orthorhombic NiTa2O6 in Cmmm
functional: PBEsol
remark: not the ground state
largest local spin magnetic moment μ_spin: 1.523 Bohr magnetons
experiment: NiTa2O6 (P42/mnm): ordered moment 1.93 μB (for Ni, at 2 K, by neutron diffraction, on a powder)

monoclinic FeOCl in P2/c, constrained to the FeOBr lattice
functional: LDA+U
largest local spin magnetic moment μ_spin: 3.996 Bohr magnetons

rhombohedral BaCrF6 in R-3m, ↑↓↑↓ spin stacking of (10-11) planes
functional: SOGGA
largest local spin magnetic moment μ_spin: 1.905 Bohr magnetons

monoclinic MgCu2Cl6 in C2/m
functional: LDA
remark: doubtful: the run may have ended in a false, metastable or unconverged electronic or spin state
largest local spin magnetic moment μ_spin: 0.000 Bohr magnetons

tetragonal BiFeO3 in P4mm
functional: rev-vdW-DF2
largest local spin magnetic moment μ_spin: 3.658 Bohr magnetons
median optical transition energy: 3.752 eV
experiment: BiFeO3 (rhombohedrally distorted perovskite, R3c): ordered moment 4.11 μB (single crystal, for Fe)

orthorhombic Cu2CoSnS4 in Fmm2
functional: PBEsol
largest local spin magnetic moment μ_spin: 1.858 Bohr magnetons

monoclinic C14H24N2NiO15P4 in C2/c, under 1.5 GPa pressure
functional: M08-SO
largest local spin magnetic moment μ_spin: 1.730 Bohr magnetons

tetragonal Mn3Si4 in I4/mmm, ferromagnetic
functional: WC
remark: doubtful
largest local spin magnetic moment μ_spin: 0.000 Bohr magnetons

orthorhombic CaMg2CrSe4 in Fmmm
functional: r²SCAN
remark: not the ground state
largest local spin magnetic moment μ_spin: 3.725 Bohr magnetons

tetragonal Sc4CoCu3 in P4/mmm, (001) plane strained biaxially by -3.6%
functional: r²SCAN
remark: doubtful
largest local spin magnetic moment μ_spin: 1.174 Bohr magnetons
E(ε) − E(0): 18.11 meV per atom

Au2CoGeS4 in Pmn21
functional: r²SCAN
remark: not the ground state
largest local spin magnetic moment μ_spin: 2.367 Bohr magnetons

Rh2O3(II)-type Fe2O3 in Pbcn, -2.25% biaxial strain in the (100) plane, other dimensions held
functional: HSE06
largest local spin magnetic moment μ_spin: 4.257 Bohr magnetons
experiment: unstrained Fe2O3 (α, corundum, R-3c): ordered moment 5 μB (for Fe, approximate, neutron diffraction)

cubic Cs3TbF6 in Fm-3m
functional: HSE06
largest local spin magnetic moment μ_spin: 5.875 Bohr magnetons

spinel Ni2GeO4, uniaxial strain ε = -1.5% along [110]
functional: vdW-DF2
largest local spin magnetic moment μ_spin: 1.570 Bohr magnetons
E(ε) − E(0): 1.569 meV per atom
uniaxial stress (+ tensile, − compressive): -2.928 GPa
experiment: unstrained Ni2GeO4 (spinel, Fd-3m): ordered moment 2.2 μB (for Ni, neutron diffraction)

tetragonal Na2MnSnSe4 in I-4, +2.4% axial strain along [001] at fixed cross-section
functional: r²SCAN
largest local spin magnetic moment μ_spin: 4.308 Bohr magnetons

orthorhombic UWB4 in Cmmm
functional: BLYP
remark: doubtful
largest local spin magnetic moment μ_spin: 0.807 Bohr magnetons